Computed values

Task: estimate the DFT (PBEsol) result for defect chalcopyrite cadmium gallium telluride (remark: without LO-TO splitting).
Answer: top optical phonon 214 cm-1
Measurements on it find a highest zone-centre phonon of 234 cm⁻¹ (Raman scattering).

Q: What does HISS give for Ga2Sb2TeS3Se2 in P1, No. 1?
A: The calculated smallest direct gap is 2.409 eV.

Task: estimate the DFT (PBEsol) result for Ag2AsS3 in Imm2, No. 44.
Answer: volume 21.5 Å³/atom

Q: What does r2SCAN meta-GGA give for LiSn2I5 in C2 (+2% uniaxial strain along [100])?
A: The volume is 40.6 Å³/atom.

Q: What does HSE06+D3(BJ) give for ZrPt2Se4Te2 in P3m1?
A: The calculated band gap is 0.00 eV.

Task: estimate the MACE-MPA-0+D3(BJ) (machine-learned potential) result for Ba3HfZrSnO9 in P3m1, No. 156.
Answer: shear modulus (Hill average) 91.01 GPa, Young's modulus (Hill average) 227.5 GPa, elastic constant C11 271.2 GPa, elastic constant C12 90.06 GPa, elastic constant C13 94.35 GPa and elastic constant C33 264.9 GPa

Task: estimate the PET-MAD-S 1.6 (machine-learned potential) result for Ga3Al3P4Bi2 in Pmm2, No. 25.
Answer: energy of formation -0.35 eV/atom

Task: estimate the DFT (PBEsol) result for Pd2InAl in Fm-3m.
Answer: density of states within about 0.2 eV of the Fermi level 0.314 states/eV per atom, shear modulus (Hill average) 30.80 GPa, Young's modulus (Hill average) 86.64 GPa, Drude plasma energy (mean over directions) 8.050 eV, resistivity times mean free path, ρλ (mean over directions) 8.454 10⁻¹⁶ Ω m² and energy relative to the P4/mmm structure 66.08 meV/atom

Task: estimate the DFT (PBEsol) result for YTiRh2 in P4/mmm.
Answer: density of states within about 0.2 eV of the Fermi level 0.850 states/eV per atom, mean Fermi velocity 3.031 10⁵ m/s, shear modulus (Hill average) 47.39 GPa, Young's modulus (Hill average) 128.8 GPa, elastic constant C11 223.4 GPa and elastic constant C12 105.2 GPa

Q: What does r2SCAN meta-GGA give for Sc2RhZn3 in R-3m?
A: The volume is 16.2 Å³/atom.

Task: estimate the vdW-DF-C09 result for HfPtNiSi2 in I-4m2, No. 119.
Answer: density of states within about 0.2 eV of the Fermi level 0.632 states/eV per atom

Q: What does r2SCAN meta-GGA give for Ta8Cu in I4/mmm, No. 139?
A: The lowest optical phonon at the zone centre (negative if imaginary) is 83.00 cm⁻¹.

Task: estimate the DFT-LDA result for Li2MgCdBiSb in Pmm2, No. 25.
Answer: highest zone-centre vibration of the computed cell 316.2 cm⁻¹ and energy of mixing from Li2MgCdBi2 and Li2MgCdSb2 in the P-4m2 structure 2.710 meV/atom

Q: What does HISS give for Sc4Nb3Se in Cmmm, No. 65?
A: The calculated band gap is 0.00 eV.

Q: What does DFT-LDA give for YHfN2 in R-3m, No. 166?
A: The energy of formation is -2.22 eV/atom.

Q: What does r2SCAN meta-GGA give for Ga2AlBSb4 in P-42m, No. 111?
A: The calculated smallest direct gap is 0.498 eV.